Compound, Symmetry, Case, Theory, Cell volume per atom [Å³ per atom], measured
PbSnSSe, R-3m, -, PET-MAD-S 1.6 (machine-learned potential), 27.1, -
CaLaPTe, R3m, -, PET-OMAD-S (machine-learned potential), 29.0, -
MoAs2, C2/m, +3% uniaxial strain along [001], DFT (r2SCAN), 17.2, unstrained MoAs2 (C2): volume = 16.77 Å³/atom (diffraction)
orthorhombic caesium lead bromide, -, -, PET-OMat-S (machine-learned potential), 40.5, "volume = 39.66 Å³/atom (293 K, diffraction)"
Ti2AlSn, No. 119, -, DFT-LDA, 16.8, -
AgBaF3, No. 221, -, PET-MAD-S 1.6 (machine-learned potential), 18.1, -
Zn2SeTe, I-42d, -, Stillinger-Weber (force field), 25.6, -
Na2GeMoN4, No. 82, +0.8% uniaxial strain along [001], DFT (PBEsol), 14.2, -
CsMg4PAs2, P4/mmm, at 4.5 GPa, DFT (r2SCAN), 23.5, -
BaCaPH, P63mc, -, DFT (r2SCAN), 26.9, -
VRh, Cmmm, +4.5% biaxial strain in the (100) plane, TM, 14.1, unstrained VRh (P4/mmm): volume = 13.58 Å³/atom (diffraction)
Ti2CdCl4, C2/m, at 2 GPa, DFT-LDA, 20.7, -
TaMo2Pt, Ama2, -, DFT (PBEsol), 15.8, -
Sr2Pt3Zn, No. 166, -, hybrid DFT (HSE06), 20.0, -
cubic perovskite caesium magnesium chloride, -, -, DFT (r2SCAN), 26.2, -
K2Ag2ThS4, No. 12, -, SevenNet-0 (machine-learned potential), 25.8, -